BiSbTe$_{3}$ in Cm, no. 8 / PET-MAD-S 1.6+D3(BJ) (machine-learned potential) (remark: without LO-TO splitting) / highest zone-center phonon frequency: 167 cm-1; vs expt.: BiSbTe3 (alloy, R-3m): highest zone-centre phonon = 155.5 cm⁻¹ (Raman)
Ge$_{2}$SiN$_{4}$ in Pm, no. 6, $\mathrm{V_{Ge}}$ (q = 0) (site 4 of 4), supercell of 28 atoms / DFT-PBEsol / mean outward shift of the defect site's first shell of neighbours: 0.001 Å / largest shift of a host atom: 0.222 Å
Ga$_{2}$Al$_{3}$As$_{3}$Sb$_{2}$ in P1, no. 1, $\mathrm{Al_{Ga}}$ (q = 0) (next to 4 As), supercell of 30 atoms / DFT-PBE / mean outward shift of the defect site's first shell of neighbours: -0.011 Å / largest shift of a host atom: 0.011 Å
CaPd5 in P6/mmm / DFT-PBE / density of states within about 0.4 eV of the Fermi level: 0.860 states/eV per atom
In$_{3}$GaAl$_{2}$N$_{6}$ in P3m1, no. 156, $\mathrm{O_{N}}$ (next to 3 Al and 1 In), sublattice concentration 1/18 / DFT-PBE / lattice constant a: 3.367 Å / lattice constant c: 16.64 Å / mean distance from the doped site to its 4 nearest neighbours: 2.158 Å / change in volume per atom: 1.043 %
(101) tetragonal GeO$_{2}$ surface, t$_{film}$ = 7.3 Å / TPSS (remark: doubtful: it includes the strain energy of another functional's geometry) / surface energy: 1.7 J/m2
R8 Ge in R-3 / DFT (r2SCAN) / density of states within about 0.4 eV of the Fermi level: 0.101 states/eV per atom
(001) Si surface in C2/m, no. 12, H-capped slab of thickness 7.9 Å / DFT-PBEsol / distance between the film's outermost nuclei other than H: 7.812 Å / shortest distance between two atoms other than H: 2.298 Å
InLiRbCsCl₆ in F-43m, Ge-on-In substitution, substituted fraction x = 1/4 / HSE06@PBE / theoretical gap between filled and empty levels: 0.803 eV / largest spin moment on one atom: 0.200 μB
(311) SrH$_{2}$ surface in Fm-3m, no. 225, t$_{film}$ = 10.6 Å / PBE+D4 / ionization energy: 3.8 eV
(001) rutile VO$_{2}$ surface, t$_{film}$ = 7.0 Å / PBE+U / largest spin moment on one atom: 1.273 μB
YAl2Ge2 in P-3m1, As substituting for Ge, 1 in 12 / SCAN / density of states within about 0.4 eV of the Fermi level: 0.301 states/eV per atom